crystal; symmetry; system; experimental value; functional; remark; result
Sc4As3Te (0 1 0); Cmmm, No. 65; -; -; r²SCAN; -; r2SCAN molecular adsorption energy of NH3 -1.12 eV
Y2N; R-3m, No. 166; spin polarization neglected; -; rev-vdW-DF2; -; E_form -1.22 eV atom⁻¹
Ta3AlN; Cmcm, No. 63; -; -; r²SCAN; -; magnetic moment per atom 0.00 μB per atom
MgAu2F8; P21/c, No. 14; -; -; r²SCAN; -; "density 6.17 g/cc; E_compound − E_competing phases -34 meV/atom; cohesive energy of the solid 3.33 eV atom⁻¹"
Hf5Zr3N2; C2/m; (001) surface; -; r²SCAN; on the HfZr side of (001), next to Hf, at a higher saddle than the lowest, with the bond at 1.06 Å; transition-state energy ETS for dissociative adsorption of H2O (r²SCAN) -0.83 eV
Y2FeC2; C2/m, No. 12; -; -; r2SCAN+rVV10; -; "density 5.40 g/cc; E_compound − E_competing phases 29 meV/atom; cohesive energy of the solid 6.16 eV atom⁻¹; total density of states (TDOS) at EF 0.48 per eV per atom"
Ag3Sb; Pmmn; -; Ag3Sb (phase not stated): band gap = 0 eV (metallic, no gap); r²SCAN; -; calculated band gap Eg 0.00 eV
Zr3Pt3Sb4; I-43d, No. 220; Mn at the Pt position; -; the study of a defect (r2SCAN, along one configuration coordinate); -; defect luminescence FWHM at 300 K 0.17 eV
La2Pd2Pb; P4/mbm, No. 127; -; volume = 24.87 Å³/atom (diffraction); r²SCAN; -; volume 25.3 Å³/atom
Co2Ta9S6; P-62m; -; -; r2SCAN+rVV10; -; "density 10.74 g/cc; E_compound − E_competing phases -22 meV/atom; cohesive energy of the solid 6.92 eV atom⁻¹; total density of states (TDOS) at EF 0.40 per eV per atom"
stannite CZGS; I-42m, No. 121; -; -; a search for surface states (r2SCAN+rVV10); -; "calculated band gap narrowing due to unoccupied surface states 0.00 eV; calculated intrusion of filled surface bands into the bulk gap 0.00 eV; calculated portion of the bandgap spanned by surface states 0.00 eV"
ZrTi3N4; Pm-3m, No. 221; -; -; r2SCAN+rVV10; -; "G 187 GPa; modulus of elasticity in tension 461 GPa"
HgZnSiS4; I-4, No. 82; -; -; r²SCAN; -; B0 44 GPa
Nb16N; P4/mmm, No. 123; spin polarization neglected; -; r²SCAN; -; E_form -0.15 eV atom⁻¹
RbNaSe2O7; P-1, No. 2; -; -; r²SCAN; -; E_form -1.19 eV atom⁻¹
Fe4CoGa2 (11-20); R-3m, No. 166; -; -; r²SCAN; -; workfunction 4.67 eV
Sr16RuV7O32; P4/mmm, No. 123; -; -; r2SCAN+U; -; "density 5.31 g/cc; E_compound − E_competing phases 40 meV/atom"
MgIn2Te4; I-4; -; -; r2SCAN+rVV10; -; E_form -0.61 eV atom⁻¹
Ge2As2Te5; P-3m1, No. 164; -; density = 6.3 g/cm³ (trigonal, X-ray density); r2SCAN+D4; -; "density 6.28 g/cc; E_compound − E_competing phases 39 meV/atom"
LiCaP; Pnma, No. 62; -; -; r²SCAN; -; formation energy of the most stable exchange antisite pair 1.34 eV
yttrium orthovanadate; Cmcm, No. 63; -; -; an optimally tuned hybrid (PBE-based, with a spin-orbit correction); -; calculated difference between the minimum direct gap and the fundamental gap with the optimally tuned hybrid functional 0.01 eV
FeGa2F9; P-3c1; -; -; HSEsol; -; volume 12.1 Å³/atom
Bi12SnO20; I23, No. 197; -; -; HSE06; -; volume 16.5 Å³/atom
ScHf3Zr2 (30-31); P-62m, No. 189; -; -; r²SCAN; -; workfunction 3.32 eV